Simulation summary

Mg14CuBi (P-6m2), Li substituting for Mg (next to 12 Mg), 1 in 28; HSE; D(E) averaged from about 0.4 eV below to about 0.4 eV above EF 0.359 states/eV per atom
palmierite-type Ba₃Nb₂O₈, Ta(Nb), 1 in 4; r²SCAN (remark: doubtful); substitutional energy -0.45 eV
tetragonal Ag₃Cl₄Li(100) (I4̄2m), 5.8 Å film; WC (remark: doubtful: it includes the strain energy of another functional's geometry); γ_surf 0.34 J/m^2
orthorhombic La₆Pd₁₂PtZn₄ (Amm2), close pair; HISS; D(E) averaged from about 0.4 eV below to about 0.4 eV above EF 0.314 states/eV per atom
monoclinic Hf₄InN (P2/m); v2-sregTM (remark: doubtful: the average over energy may be far from the value at the Fermi level itself, and can even change the other way); D(E) averaged from about 0.4 eV below to about 0.4 eV above EF 0.596 states/eV per atom
MoSi2-type PdTi₂; WC; D(E) averaged from about 0.4 eV below to about 0.4 eV above EF 0.785 states/eV per atom
alpha-GeTe, Ti(Ge), 1 in 16; DD-r2SCANH; calculated largest energy gap near the Fermi level 0.508 eV; calculated HOMO-LUMO gap 0.508 eV; net μ_spin per cell 2 Bohr magnetons; max. atomic spin moment ms 1.527 Bohr magnetons; vs expt.: undoped GeTe (distorted rock salt, R3m): band gap = 0.6 eV
orthorhombic BaGa₄SrTe₈ (C222); HSE; calculated electronic band gap 1.25 eV
monoclinic Al₂Ca₃Ga₄ (C2/m); DFT-LDA; D(E) averaged from about 0.2 eV below to about 0.2 eV above EF 0.392 states/eV per atom
monoclinic BaPd₂S₄ (P2₁/m); r2SCANh; calculated largest energy gap near the Fermi level 1.731 eV; calculated HOMO-LUMO gap 1.731 eV
tetragonal CaGeIr₂Si(100) (I4mm), 4.1 Å film; r²SCAN; D(E) averaged from about 0.2 eV below to about 0.2 eV above EF 0.619 states/eV per atom
orthorhombic AuPd₅ (Cmmm); HSE; D(E) averaged from about 0.2 eV below to about 0.2 eV above EF 1.034 states/eV per atom
orthorhombic Ca₈InMg₂ (Imm2); PET-MAD-S 1.6 (machine-learned potential); ΔHf -0.13 eV per atom
orthorhombic B₄Mn(010) (Pnnm), 10.7 Å film; GGA-PBEsol (remark: doubtful); total magnetic moment per atom 0.07 Bohr magnetons per atom
monoclinic HfS₄Sn (C2/m), Ti(Sn), 1 in 6; optPBE-vdW (remark: doubtful: it includes the strain energy of another functional's geometry); substitutional energy -3.00 eV
In5Al (Cmmm); GGA-PBEsol (remark: doubtful); D(E) averaged from about 0.2 eV below to about 0.2 eV above EF 0.363 states/eV per atom
tetragonal Co₂PtW(100) (I4̄m2), 7.3 Å film; r2SCAN+rVV10; D(E) averaged from about 0.2 eV below to about 0.2 eV above EF 0.737 states/eV per atom; near-EF spin polarization -12.80 %; max. atomic spin moment ms 1.917 Bohr magnetons
Rb2NaLiTe2 (P-4m2), neutral Te vacancy, 24-atom cell; PBE0-1/3 (remark: doubtful); calculated largest energy gap near the Fermi level 2.006 eV
ScRuNiZn (F-43m), La substituting for Sc, 1 in 8; HSE; substitutional energy 1.70 eV
rhombohedral Cd₃O₇Zn₄ (R3m), V(Zn)[0] (site 3 of 4), 42-atom cell, from the pure elements; r2SCAN+rVV10 (remark: doubtful: it includes the strain energy of another functional's geometry); formation enthalpy 5.84 eV
orthorhombic Cu₂Se₄SiZn (Pmn2₁), Fe(Zn), 1 in 4; PET-OMat-S (machine-learned potential); substitutional energy 1.30 eV
rhombohedral Ge₃Si (R3m), In(Ge) (site 4 of 12), 1 in 36; GGA-PBEsol (remark: doubtful: it relaxed to a cell whose proportions differ from the given one's by over 8%); substitutional energy 0.84 eV
orthorhombic Ni₅Ru(010) (Pmmn), 11.2 Å film; HISS; D(E) averaged from about 0.2 eV below to about 0.2 eV above EF 0.243 states/eV per atom; near-EF spin polarization -24.80 %; max. atomic spin moment ms 1.989 Bohr magnetons
orthorhombic Ru₃TaTi₂(010) (Cmmm), 13.0 Å film; PET-OMat-S (machine-learned potential); γ_surf 2.24 J/m^2